Calculated properties

Calculations on Bi$_{2}$As$_{2}$STe$_{5}$ (space group R3m) with DFT-LDA (remark: doubtful: it includes the strain energy of another functional's geometry) yield an E$_{form}$ of -0.14 eV atom⁻¹.
With PET-OMat-S+D3(BJ) (machine-learned potential), we obtain for Hg4Te3Se (space group Pm) an E$_{form}$ of -0.08 eV atom⁻¹.
Calculations on NaLiHgSiSe$_{4}$ (space group I$\bar{4}$) with HISS yield a polycrystalline longitudinal sound velocity of 3.399 km/s, a polycrystalline shear wave velocity of 1.612 km/s and a θ$_{D}$^el of 182.8 K.
Calculations on SnPt$_{2}$S$_{6}$ (space group C2/m) with HSE06+D3(BJ) yield a cell volume per atom of 19.4 Å³/atom.
With SCAN+rVV10, we obtain for B$_{6}$C (space group R$\bar{3}$m) an E$_{form}$ of -0.06 eV atom⁻¹.
As measured, GeO2 (P42/mnm) has a volume of 9.22 Å³/atom (diffraction). Calculations on GeO$_{2}$ (space group I4$_{1}$/amd) with GGA-PBEsol yield a cell volume per atom of 10.5 Å³/atom.
With HSE, we obtain for YCoH$_{6}$ (space group R$\bar{3}$m) a theoretical E$_{gap}$ of 2.43 eV.
Calculations on ZrHf$_{2}$Ru$_{3}$ (space group P4/mmm) with GGA-PBEsol yield a near-Fermi-level density of states (DOS, window half-width ≈ 0.2 eV) of 0.253 states/eV per atom, a G$_{Hill}$ of 96.06 GPa, a VRH-averaged elastic modulus E of 249.7 GPa, an elastic stiffness constant C$_{11}$ of 379.2 GPa, an elastic stiffness constant C$_{12}$ of 118.9 GPa and an elastic stiffness constant C$_{13}$ of 122.6 GPa.
Calculations on YSc$_{3}$O$_{8}$ (space group Cm) with GGA-PBEsol (remark: doubtful) yield a hole effective mass (harmonic mean over directions) of 1.914 m_e.
Experimentally, Rb2TeBr6 (Fm-3m) has an optical gap of 2.19 eV (optical). Calculations on vacancy-ordered double perovskite Rb2TeBr6 (space group Fm-3m) with PBEsol+D3 yield a theoretical E$_{gap}$ of 1.61 eV.
Calculations on GaInPSb (space group I2$_{1}$2$_{1}$2$_{1}$) with HSE yield a theoretical smallest valence-to-conduction band gap at the same k-point of 0.559 eV.
When LaSn3 (Pm-3m) is measured, the volume is 27.17 Å³/atom (diffraction). Calculations on L12 LaSn$_{3}$ (space group Pm$\bar{3}$m) with r²SCAN yield a cell volume per atom of 27.6 Å³/atom.
Calculations on In$_{2}$Ga$_{3}$As$_{4}$Bi (space group I$\bar{4}$m2) with PET-MAD-S 1.6 (machine-learned potential) yield an E$_{form}$ of -0.30 eV atom⁻¹.
With HSE, we obtain for NaAlNH (space group P6$_{3}$mc) a theoretical smallest valence-to-conduction band gap at the same k-point of 4.772 eV.
Calculations on CoNi7 (space group Fm-3m) with AM05 (remark: doubtful: it includes the strain energy of another functional's geometry) yield an E$_{form}$ of 0.01 eV atom⁻¹.
With r2SCAN+D3(BJ), we obtain for HfTi$_{2}$S$_{3}$Se$_{3}$ (space group P3m1) an E$_{form}$ of -1.52 eV atom⁻¹.
Calculations on BaAu$_{2}$Bi$_{2}$ (space group P2$_{1}$/m) with PET-OMat-S (machine-learned potential) yield a frequency of the lowest Γ-point optical mode (negative values denote imaginary frequencies) of 26.10 1/cm.
With r2SCAN+SOC, we obtain for Ti2PdAg (space group P4/mmm) an E$_{form}$ of -0.20 eV atom⁻¹.
Calculations on half-Heusler LiZnP ((111)-plane biaxial strain: -2%) with PBEsol+D3 yield an E(ε) − E(0) of 6.702 meV atom⁻¹ and a mean in-plane normal stress in the tension-positive convention of -3.753 GPa.
Calculations on Mg$_{3}$VO$_{4}$ (space group P2/c) ((100)-plane biaxial strain: -3.6%) with GGA-PBEsol yield a magnetic moment of 0.00 μB per atom.
Calculations on Ba$_{4}$N$_{2}$HI (space group R$\bar{3}$m) with TASK yield a hole effective mass (harmonic mean over directions) of 1.510 m_e.
With MACE-MPA-0 (machine-learned potential), we obtain for ZrRhNiIn (space group F$\bar{4}$3m) a bulk modulus of 136 GPa.
Calculations on CoCuPd$_{8}$ (space group Cmmm) with vdW-DF yield a magnetic moment of 0.40 μB per atom.
With RPA@r2SCAN, we obtain for AgAlSn (space group F$\bar{4}$3m) an E$_{form}$ of 0.09 eV atom⁻¹.